Calculated properties

formula  space group  system  method  volume [Å³/atom]  experiment
rhombohedral C3I3N3  R-3c  P = 3 GPa  r²SCAN+D3(BJ)  18.9  -
monoclinic CdGeRb4SnZn  Cm  ordering with Cm symmetry, 100% of pairs unlike  r²SCAN  38.5  -
orthorhombic Pd3Ti  Pmmn  -  EAM (force field)  15.8  Pd3Ti (Pm-3m): volume 13.94 Å³/atom (diffraction)
tetragonal tungsten digermanide  I4/mmm  ε_biax = +1.2% in the (110) plane  optB88-vdW  16.2  -
CsKI2O6  Pm  -0.75% biaxial strain in the (001) plane  GGA-PBEsol  18.1  -
rhombohedral HgS4Te2Zn5  R3  -  r²SCAN  23.3  -
monoclinic CuTa2W5  Pm  -  MACE-MPA-0 (machine-learned potential)  16.1  -
monoclinic hafnium sesquioxide  C2/m  -  r²SCAN+D3(BJ)  12.7  -
TiCoPtAl  F-43m  +1.2% uniaxial strain along [001]  PET-OMat-S (machine-learned potential)  14.2  -
tetragonal Hf4N4Zr  I4/m  -  TM  12.8  -
monoclinic Nb2O8W  Cm  -  GGA-PBEsol  14.0  -
NiAs-type aluminium arsenide  -  -2% [0001] uniaxial strain  TPSS  18.2  unstrained AlAs (F-43m): volume 22.67 Å³/atom (diffraction)